Calculated properties

SbCoO3 in Pnma by r2SCAN → magnetic moment 0.00 μB/atom
rhombohedral HfFe₂BaO₆ in R3, -3.6% (0001) biaxial strain by PBEsol → magnetic moment 0.00 μB/atom
monoclinic FeLi₂O₃ in C2/m by HSE06 → magnetic moment 0.33 μB/atom
monoclinic Cu₄NiCo₃ in C2, +1% biaxial strain in (100), no Poisson relaxation by PBEsol → magnetic moment 0.64 μB/atom
Fe3Pt5 in Pm by AM05 → magnetic moment 1.24 μB/atom
SrSm in R-3m, on the lattice of CaSm by PBE → magnetic moment 3.29 μB/atom
tetragonal MnLiAs in P4/nmm, +2% strain along [110], no Poisson relaxation by PBEsol → magnetic moment 0.52 μB/atom
trigonal Ru₂Co in P3̄m1, same cell size and shape as CoAl₂ by PBE → magnetic moment 0.55 μB/atom
CoPd in P-6m2, +1.2% uniaxial strain along [11-20] by LDA → magnetic moment 1.09 μB/atom [expt.: unstrained CoPd (alloy, Fm-3m): saturation moment per atom = 1.165 μB (magnetic induction)]
tetragonal Mn₂LaSi₂ in I4/mmm by WC → magnetic moment 0.74 μB/atom [expt.: net moment = 0.688 μB/atom (give or take 0.08, the ferromagnetic component of a canted order, at 3 K, by neutron diffraction, on a powder)]
monoclinic FeMnCu₂O₄ in C2/c by PBE+U → magnetic moment 0.88 μB/atom
monoclinic Cr₂Ti₄Cs₂O₁₃ in C2/m by r2SCAN → magnetic moment 0.19 μB/atom
trigonal Mn₈Zr₃Si in P3m1, FM state by PBE → magnetic moment 0.13 μB/atom
CsCl-type AuTi by PBE → magnetic moment 0.48 μB/atom
kagome LuMn6Sn6 in P6/mmm by r2SCAN → magnetic moment 1.34 μB/atom
cubic Ni₆V₆B in Fd3̄m by PBE → magnetic moment 0.00 μB/atom
orthorhombic PtCo₅Fe₄ in Cmmm, [001] axis strained uniaxially by +0.5% by PBEsol → magnetic moment 1.93 μB/atom
monoclinic RuNa₂O₃ in C2/m by PBE → magnetic moment 0.33 μB/atom
Heusler MnCo2Si in Fm-3m by r2SCAN → magnetic moment 1.25 μB/atom [expt.: saturation moment per atom = 1.27 μB (full-Heusler, bulk)]
hexagonal VNb₄Se₈ in P6₃/mmc by r2SCAN → magnetic moment 0.14 μB/atom
monoclinic TiFe₂Ca₃O₈ in P2₁ by PBE+U → magnetic moment 0.00 μB/atom
orthorhombic VHfO₄ in Cmmm, [100] axis strained uniaxially by -0.8% by PBEsol → magnetic moment 0.17 μB/atom
K4FeO3 in C2/m by PBE+U → magnetic moment 0.50 μB/atom
Fe9NiPtPd in Pm by MS2 → magnetic moment 2.22 μB/atom
tetragonal RuSr₂GeO₆ in I4/m by PBEsol → magnetic moment 0.20 μB/atom
rhombohedral PbNi₄O₈ in R3̄m by PBE+U → magnetic moment 0.15 μB/atom
Cu3Fe3SSe5 in P3m1, +3% biaxial strain in the (0001) plane by rev-vdW-DF2 → magnetic moment 0.65 μB/atom
Fe2Co7Ni in P3m1, +3% biaxial strain in the (0001) plane by PBE → magnetic moment 1.71 μB/atom
orthorhombic AlRhCo₂ in Immm by PBE → magnetic moment 0.88 μB/atom
NdFeSi in P4/nmm, -4.5% biaxial strain in the (001) plane by PBE (remark: doubtful) → magnetic moment 0.94 μB/atom [expt.: unstrained NdFeSi (PbFCl type, P4/nmm): saturation moment per atom = 0.467 μB]
tetragonal Mn₂Bi₂O₃Se₂ in I4/mmm by r2SCAN+rVV10 (remark: not the ground state) → magnetic moment 1.11 μB/atom
tetragonal CoFeMo₄B₄ in P4/m, +2% biaxial strain in (110), no Poisson relaxation by PW91 → magnetic moment 0.20 μB/atom